First-principles data

| compound | space group | system | method | remark | highest-frequency Γ mode without LO–TO splitting [cm-1] | experiment |
|---|---|---|---|---|---|---|
| KNa2PO3S | Cm | - | r²SCAN | without LO-TO splitting | 1055 | - |
| PdCuAl2 | P4/mmm | - | r²SCAN | without LO-TO splitting | 316 | - |
| NbTiMoS6 | P3m1 | - | rVV10 | without LO-TO splitting | 414 | - |
| In3GaAs2Bi2 | Pmm2 | - | PET-OMAD-S (machine-learned potential) | without LO-TO splitting | 205 | - |
| SiSSe | C2/m | at p = 2 GPa | rVV10 | without LO-TO splitting | 547 | - |
| Pd2PtSn | P4/mmm | (001)-plane biaxial strain: -1.5% | rVV10 | without LO-TO splitting | 196 | - |
| WAlSe4 | C2/m | - | HSE | without LO-TO splitting | 340 | - |
| W4Ag | I4/mmm | - | MACE-MPA-0 (machine-learned potential) | without LO-TO splitting | 159 | - |
| Ga3AlAs2Sb2 | Pmm2 | - | r²SCAN | without LO-TO splitting | 355 | - |
| BaCaZn2Pb2 | P-3m1 | - | PET-OMAD-S (machine-learned potential) | without LO-TO splitting | 180 | - |
| rutile GeO2 | P42/mnm | +1.8% shear strain between [001] and [100] | SOGGA | without LO-TO splitting | 822 | unstrained GeO2 (rutile, P42/mnm): highest zone-centre phonon = 870 cm⁻¹ (single crystal, nonpolarized backscattering Raman) |
| Ba2ZnPb | Fm-3m | - | r²SCAN | without LO-TO splitting | 83 | - |
| TiNi2Si2 | I4/mmm | - | HSE | without LO-TO splitting | 559 | - |
| NaAgTe | Cmme | - | GGA-PBEsol | without LO-TO splitting | 206 | - |
| MgNi2Ga | P4/mmm | constrained to the MgPd2Ga lattice | HISS | doubtful: it relaxed to a cell whose proportions differ from the given one's by over 8%; without LO-TO splitting | 269 | - |
| LaSc2Cu | P4mm | on the lattice of LaY2Cu | LDA | without LO-TO splitting | 171 | - |
| Sc3LaAl8 | P3m1 | - | GGA-PBEsol | without LO-TO splitting | 432 | - |
| LaScTa2O8 | C2 | - | r²SCAN | without LO-TO splitting | 805 | - |
| RbIrS2 | R3m | constrained to the CsIrS2 lattice | GGA-PBEsol | without LO-TO splitting | 330 | - |
| ScRhH6 | R-3m | - | GGA-PBEsol | without LO-TO splitting | 1995 | - |
| SiGe | Fmmm | at p = 2 GPa | Tersoff (force field) | doubtful: it relaxed to a cell whose proportions differ from the given one's by over 8%; without LO-TO splitting | 546 | Si0.5Ge0.5 (diamond-type random alloy, Fd-3m): highest zone-centre phonon = 490 cm⁻¹ (film, 300 K, Raman scattering) |
| VTe2 | P-6m2 | on the lattice of MoTe2 | r2SCAN+rVV10 | without LO-TO splitting | 311 | - |
| IrPt2Al2 | P-3m1 | at p = 5 GPa | PET-OMAD-S (machine-learned potential) | without LO-TO splitting | 381 | - |
| Hg8S3SeTe4 | P3m1 | - | Stillinger-Weber (force field) | without LO-TO splitting | 327 | - |
| KLi2SbS4 | I-42m | - | GGA-PBEsol | without LO-TO splitting | 373 | - |
| Pb4ZnS4Se | R3m | - | r²SCAN | without LO-TO splitting | 289 | - |
| In2TeSe | R3m | - | rev-vdW-DF2 | without LO-TO splitting | 202 | - |
| TiPtZn | P4/nmm | - | PET-MAD-S 1.6 (machine-learned potential) | without LO-TO splitting | 263 | - |
| Ir5In | P-62m | - | PET-OMAD-S (machine-learned potential) | without LO-TO splitting | 203 | - |
| Ag4TiTe4 | I-42m | - | GAM | without LO-TO splitting | 211 | - |
| O | P42/mnm | - | r2SCAN+D3(BJ) | without LO-TO splitting | 1618 | - |
| α-As2Te3 | C2/m | - | rVV10 | without LO-TO splitting | 181 | highest zone-centre phonon = 200 cm⁻¹ (alpha, monoclinic, powder, 300 K, Raman spectroscopy) |